Simulation summary

PBEsol gives potassium gallium bromide (KGaBr6) [No. 1] (under uniaxial strain of -3% in the [001] direction, other dimensions fixed) a direction-averaged hole mass m_h (harmonic mean) of 2.147 m₀. PBEsol predicts that thallium plutonium chloride (Tl2PuCl6) [No. 164] (remark: doubtful) has an electron band mass of 3.29 m₀. MS-B86bl predicts that barium lanthanum tin oxide (BaLaSn2O6) [No. 123] (remark: doubtful) has a DOS within ~0.2 eV of E_F of 0.339 states/eV per atom. PBEsol gives defect chalcopyrite cobalt thiogallate (up-up-down magnetic order) a theoretical bandgap energy of 0.36 eV. r²SCAN gives barium scandium iron oxide (BaSc2FeO6) [No. 148] a heat of formation of -2.77 eV atom⁻¹. HSE12s gives 1T-platinum ditelluride (biaxially strained by -2% in the (0001) plane) a theoretical bandgap energy of 0.00 eV. When PtTe2 (1T monolayer, P-3m1) is measured, the band gap is 0.51 eV (monolayer, film, scanning tunneling spectroscopy). LDA predicts that CaZrP2O8 [C2/m] (remark: doubtful: it includes the strain energy of another functional's geometry) has a heat of formation of -3.12 eV atom⁻¹. r²SCAN predicts that the Nb-Mn compound Nb5Mn [No. 123] has an average volume per atom of 16.7 Å³ per atom.